Formula, Space group, System, Method, Remark, Result, measured
Ba6Ni5O15, "R32, No. 155", at 3 GPa, PBEsol, -, total magnetic moment per atom 0.08 μ_B/atom, -
RhNi7, "Fm-3m, No. 225", -1.6% biaxial strain in the (001) plane, PBEsol, -, total magnetic moment per atom 0.65 μ_B/atom, -
CoPd2CuSn4, P3m1, on the lattice of CoAu2CuSn4, HSE06, -, calculated bandgap 0.00 eV, -
CH4N2Te, "P2_12_12, No. 18", at 0.5 GPa, M06-SX, -, conduction-band effective mass 1.04 m₀, -
Ag7Cu, "Fm-3m, No. 225", -, r2SCAN, -, incompressibility 109 GPa, -
YSc2Au3, "P4/mmm, No. 123", -, PBEsol, -, E_form -0.86 eV atom⁻¹, -
BiTeF, "P3m1, No. 156", -, SevenNet-l3i5+D3(BJ) (machine-learned potential), -, stiffness matrix element C44 15.69 GPa; polycrystalline Poisson's ratio ν (Hill average) 0.334, -
LaPdPb, P-6m2, -, PBEsol, doubtful, electronic density of states near the Fermi level (within about 0.2 eV) 0.434 states/eV per atom; average Fermi velocity 4.836 10⁵ m/s, -
GeSi5, "P-3m1, No. 164", -2% uniaxial strain along [0001], r2SCAN, -, cell volume per atom 20.2 Å3/atom, -
CoB, "Pnma, No. 62", -, r2SCAN, -, largest Co–ligand distance in the first coordination shell 2.128 angstrom, -
SnGe2Si13, "P-42m, No. 111", -, SG4, -, incompressibility 88 GPa, -
Fe6CoSi7, "P4/mmm, No. 123", -, PBEsol, -, E_form -0.62 eV atom⁻¹, -
WS2, -, "free-standing 2D crystal, +1% biaxial strain in its plane", r2SCAN, -, average nearest-neighbor distance ⟨d_NN⟩ 2.417 angstrom; thickness between the outermost atoms 3.098 angstrom; shortest center-to-vertex distance in the S coordination polyhedron 2.417 angstrom; largest S–ligand distance in the first coordination shell 2.417 angstrom, -
Pb7STe6, "C2/m, No. 12", +0.5% biaxial strain in the (001) plane, HSE06, -, calculated bandgap 1.08 eV, -
rock-salt TaC, Fm-3m, -1.6% biaxial strain in the (001) plane, r2SCAN, -, calculated bandgap 0.00 eV, -
Y4LaSb5, "I4/m, No. 87", -, MACE-MPA-0 (machine-learned potential), without LO-TO splitting, highest phonon wavenumber at q = 0 (without LO–TO splitting) 160 cm⁻¹, -
Cs2BaCd2Te4, C2/m, -, HSE06, -, calculated E_g^dir 2.269 eV, -
MoSi3C4, "Fmm2, No. 42", Amm2 order, MACE-MPA-0 (machine-learned potential), -, Voigt–Reuss–Hill shear modulus 87.20 GPa; polycrystalline Young's modulus (Hill) 222.4 GPa; highest Γ-point phonon frequency of the simulation cell 680.9 cm⁻¹; total-energy difference E − E(ordered Pmm2) 81.83 meV/atom; polycrystalline Poisson's ratio ν (Hill average) 0.275; isotropic aggregate V_P 8.188 km s⁻¹, -
Mg3La2O6, R3m, -, r2SCAN+rVV10, -, conduction-band effective mass 0.60 m₀, -
HfPd2In, "P4/mmm, No. 123", +0.8% biaxial strain in the (001) plane, r2SCAN, -, cell volume per atom 18.2 Å3/atom, -
CrMn2AuN, "P4/mmm, No. 123", -, PBEsol, doubtful, electronic density of states near the Fermi level (within about 0.2 eV) 1.011 states/eV per atom, -
cubic perovskite SrNbO3, "Pm-3m, No. 221", at 10 GPa, optB86b-vdW, -, cell volume per atom 12.8 Å3/atom, SrNbO3 (Pnma) at ambient pressure: volume = 13.07 Å³/atom (diffraction)
MgIn2, I4/mmm, -, MACE-MPA-0 (machine-learned potential), without LO-TO splitting, highest phonon wavenumber at q = 0 (without LO–TO splitting) 173 cm⁻¹, -
Ta, "Fm-3m, No. 225", -, r2SCAN, -, electronic density of states near the Fermi level (within about 0.2 eV) 1.107 states/eV per atom; average Fermi velocity 5.852 10⁵ m/s, -
Bi2O2S, "Pnnm, No. 58", +1.5% biaxial strain in the (100) plane, r2SCAN, -, calculated bandgap 1.24 eV, -
MnTiF6, "P-1, No. 2", -3% biaxial strain in the (010) plane, HSE12s, -, calculated bandgap 4.15 eV, -
Cd3Hg5S7Se, "P3m1, No. 156", -, SG4, -, E_form -0.29 eV atom⁻¹, -
Co4AgPd, "P4/mmm, No. 123", -, PBEsol+SOC, -, calculated bandgap 0.00 eV, -
Sc4In2GaN7, "I4mm, No. 107", "+2.4% uniaxial strain along [001], other dimensions held", r2SCAN, -, calculated bandgap 0.63 eV, -
NbS2, "Fmm2, No. 42", -, rev-vdW-DF2, -, electronic density of states near the Fermi level (within about 0.2 eV) 0.920 states/eV per atom; average Fermi velocity 2.313 10⁵ m/s, -
Mn2PdAuSb2, "P-4m2, No. 115", -, PBEsol, -, cell volume per atom 20.3 Å3/atom, -
GaCl3, "P-1, No. 2", at 8 GPa, HSE06+D3, -, strong-absorption onset (α = 10 μm⁻¹) 6.016 eV; R at 589 nm 10.37 %; refractive index at 589 nm 1.950; imaginary refractive index (589 nm) 0.000; refractive index at 193 nm 2.461; imaginary refractive index (193 nm) 0.370, -